AgAl in Cmmm, no. 65, 5 GPa / r²SCAN / density of states within about 0.2 eV of the Fermi energy: 0.239 states/eV per atom / average Fermi velocity: 10.68 10⁵ m/s
CaPb2 in P63/mmc, no. 194 / MACE-MPA-0 (machine-learned potential) (remark: doubtful) / ΔEf: -0.29 eV atom⁻¹
InGaS2, nanosheet / GGA-PBE (remark: doubtful) / VBM depth below vacuum: 6.25 eV
HfSnTe4 in Imma, no. 74 / PET-OMAD-S (machine-learned potential) / ΔEf: -0.44 eV atom⁻¹
Zn3PAs in Cmme, no. 67, 16 GPa / GGA-PBEsol / lattice constant a: 7.323 Å / unit-cell parameter b: 7.991 Å / lattice parameter c: 5.506 Å / D_calc: 6.227 g/cm^3 / mean NN distance: 2.323 Å
ScAlN2 in P4/mmm, no. 123 / rSCAN / calculated smallest valence-to-conduction band gap at the same k-point: 1.130 eV
AuSb3 in P4/mmm, no. 123 / optB88-vdW (remark: doubtful) / density of states within about 0.2 eV of the Fermi energy: 0.468 states/eV per atom / average Fermi velocity: 10.25 10⁵ m/s
beta-lithium nitride / MACE-MPA-0 (machine-learned potential) / atomic volume: 8.6 Å³/atom [expt.: Li3N (P6/mmm): volume = 11.36 Å³/atom (diffraction)]